Computed values

## rhombohedral HgMgPb3Te5 [R3m], +1.6% uniaxial strain parallel to [0001]
DFT (PBE) results
atomic volume: 33 Å³/atom

## GeSi3C3Sn [P3m1], -1.5% biaxial strain in the (0001) plane
DFT (PBEsol) results
atomic volume: 14 Å³/atom

## hexagonal Mn2OS [P-6m2], pressurized to 10 GPa
DFT (PBE) results
atomic volume: 11 Å³/atom

## tetragonal Bi6NaY [P4/mmm], +0.75% uniaxial strain parallel to [001]
DFT (PBEsol) results
atomic volume: 29 Å³/atom

## monoclinic AlGaInO6Sc [Cm], +1.5% uniaxial strain parallel to [010]
DFT (PBE) results
atomic volume: 12 Å³/atom

## rhombohedral Ge2Nb3Ta3 [R32], +1.5% uniaxial strain parallel to [0001]
DFT (PBEsol) results
atomic volume: 17 Å³/atom

## filled skutterudite LaOs4Sb12, pressurized to 2 GPa
r2SCAN meta-GGA results
atomic volume: 24 Å³/atom

## tetragonal CuTa [P4/nmm]
DFT (PBE) results
atomic volume: 15 Å³/atom

## cubic CoZn [Pm-3m]
PET-OMat-S (machine-learned potential) results
atomic volume: 12 Å³/atom

## hexagonal AlInS3 [P63/mmc], -1% uniaxial strain parallel to [11-20]
DFT (PBEsol) results
atomic volume: 20 Å³/atom

## CuZnO2 [P4/mmm]
DFT (PBE) results
atomic volume: 10 Å³/atom

## IrPt3Si4 [Pm]
MACE-MPA-0 (machine-learned potential) results
atomic volume: 15 Å³/atom

## monoclinic Ge3Si [Cm], biaxial ε_∥ = -3%, (001) plane
Tersoff (force field) results
atomic volume: 21 Å³/atom

## tetragonal Hf2Si [I4/mcm]
DFT (PBEsol) results
atomic volume: 18 Å³/atom

## ThPt2Si2 [I4/mmm]
r2SCAN meta-GGA results
atomic volume: 18 Å³/atom

## orthorhombic K5RbS6 [Amm2]
r²SCAN+D4 results
atomic volume: 31 Å³/atom

## rhombohedral AlIn3O6 [R3], biaxial ε_∥ = -2.4%, (11-20) plane
SevenNet-l3i5 (machine-learned potential) results
atomic volume: 12 Å³/atom

## NbMoCSi [R3m]
r2SCAN meta-GGA results
atomic volume: 14 Å³/atom

## CoAgCu2 [C2/m], +1% biaxial strain in the (001) plane
EAM (force field) results
atomic volume: 13 Å³/atom

## Al2AsSb [R3m]
SevenNet-l3i5 (machine-learned potential) results
atomic volume: 27 Å³/atom

## hexagonal AsNiPd [P-62m], +3.6% uniaxial strain parallel to [11-20]
DFT (PBE) results
atomic volume: 14 Å³/atom

## AgCuIn [Cm]
r2SCAN meta-GGA results
atomic volume: 17 Å³/atom

## half-Heusler BiCoZr
r2SCAN meta-GGA results
atomic volume: 20 Å³/atom

## rhombohedral Sb [R-3m], -2.4% biaxial strain in the (0001) plane
r2SCAN meta-GGA results
atomic volume: 31 Å³/atom
lab value: unstrained Sb (R-3m): volume 29.99 Å³/atom (78 K, diffraction)

## tetragonal AgI2Tl [P4/mmm]
MACE-MPA-0 (machine-learned potential) results
atomic volume: 33 Å³/atom
lab value: AgI2Tl (I4/mcm): volume 33.30 Å³/atom (diffraction)

## NiHgSn4 [P4/mmm], at 6 GPa
DFT (PBEsol) results
atomic volume: 23 Å³/atom

## 2H-SSeW
optB88-vdW results
atomic volume: 20 Å³/atom

## ZrPtGe [F-43m], at 4 GPa
SCAN results
atomic volume: 19 Å³/atom
lab value: ZrPtGe (Pnma) at ambient pressure: volume 16.91 Å³/atom (295 K, diffraction)

## trigonal CCaSeZr [P3m1]
DFT (PBE) results
atomic volume: 27 Å³/atom

## orthorhombic HfN2SiZr2 [Amm2]
SevenNet-l3i5 (machine-learned potential) results
atomic volume: 17 Å³/atom

## MgPb [R-3m]
DFT (PBE) results
atomic volume: 27 Å³/atom

## tetragonal AlI4Li [I41md]
PBE+D3(BJ) results
atomic volume: 36 Å³/atom